Task: estimate the HSE06 hybrid DFT result for siliceous ferrierite (silicon dioxide) (Immm, #71).
Answer: theoretical direct band gap 7.49 eV
Experiment gives SiO2 (P42/mnm) an optical gap of 8.75 eV (single crystal, 290 K, optical absorption threshold).

Q: What does HSE06 hybrid DFT give for Lu2Mg3O6 (C2/m)?
A: The theoretical direct band gap is 5.84 eV.

Task: estimate the HSE06 hybrid DFT result for Be3Br6Hg (R-3, #148).
Answer: theoretical direct band gap 3.76 eV

Q: What does HSE06 hybrid DFT give for O6TeY2 (P321, #150)?
A: The theoretical direct band gap is 5.32 eV and the bandgap calculated with spin–orbit coupling (SOC) is 5.20 eV.

Q: What does HSE06 hybrid DFT give for As2O8ScTl (I-4m2, #119)?
A: The theoretical direct band gap is 3.77 eV and the bandgap calculated with spin–orbit coupling (SOC) is 3.65 eV.

Task: estimate the HSE06 hybrid DFT result for Ga4O9Sc2 (P63/mcm, #193).
Answer: theoretical direct band gap 4.53 eV and bandgap calculated with spin–orbit coupling (SOC) 4.53 eV

Q: What does HSE06 hybrid DFT give for warwickite BMgO4Sc?
A: The theoretical direct band gap is 6.43 eV.

Q: What does HSE06 hybrid DFT give for lanthana (Pbcn, #60)?
A: The theoretical direct band gap is 5.41 eV.
Measurements on La2O3 (C-form, Ia-3) find an optical gap of 5.6 eV (film, onset of strong absorption, UV absorption edge).